Simulation summary

LAK predicts that 3C-silicon carbide (F-43m, #216) (remark: doubtful: it includes the strain energy of another functional's geometry) has a formation energy from the elements of -0.30 eV per atom. Experiment gives SiC (F-43m) a formation enthalpy of -66.88 kJ/mol (β, 298 K).
DFT (PBE) gives YInO3 (R32) (remark: doubtful) a hole conductivity effective mass (directional harmonic mean) of 2.345 m0.
PBE+U gives NiSrBaF6 (Aea2, #41) a max. atomic spin moment m_s of 1.810 μB.
DFT-LDA predicts that Sc2GeSiO7 (Cm, #8) ((001) in-plane biaxial strain of -1.6%) (remark: doubtful: it includes the strain energy of another functional's geometry) has a strain energy E_s of 0.154 meV/atom.
PBE+D3(BJ) gives niobium pentachloride (P21/c, #14) a crystallographic density D_x of 2.525 g cm⁻³, a mean nearest-neighbour distance of 2.293 Å and a lattice angle β of the conventional cell of 118.0 deg. Experiment gives NbCl5 (C2/m) a density of 2.75 g/cm³ (298 K).
DFT-LDA predicts that Hf2RuNiSi2 (R-3m) (at 6 GPa) has a mean atomic volume of 16.0 Å³ per atom.
DFT (PBE) predicts that tetragonal RhTi has a mean atomic volume of 15.0 Å³ per atom. Measurements on RhTi (P4/mmm) find a volume of 14.60 Å³/atom (diffraction).
DFT (PBEsol) gives MoKS2 (P-1, #2) (uniaxial [100] strain of -1%) (remark: doubtful) a hole conductivity effective mass (directional harmonic mean) of 2.293 m0.
DFT-LDA gives 3R-MoS2 (R3m) (+2.25% shear strain between [0001] and [11-20]) a computed band-gap energy of 0.66 eV.
DFT-LDA predicts that cadmium tetraphosphide (P21/c, #14) has a mean atomic volume of 19.7 Å³ per atom. Measurements on it find a volume of 20.67 Å³/atom (diffraction).
GW (G0W0@PBEsol) predicts that cubic SrTiO3 (Pm-3m) (on the lattice of BaTiO3) has a computed direct band gap of 3.555 eV. In the lab, unstrained SrTiO3 (cubic perovskite, Pm-3m) shows a smallest direct gap of 3.75 eV (Γ-Γ).
DFT (PBEsol) gives Cu2CdSnO4 (C2/m) a lattice parameter a of 11.80 Å, a unit-cell parameter b of 3.242 Å, a lattice parameter c of 5.887 Å, a crystallographic density D_x of 6.332 g cm⁻³, a mean nearest-neighbour distance of 1.919 Å and a lattice angle β of the conventional cell of 100.5 deg.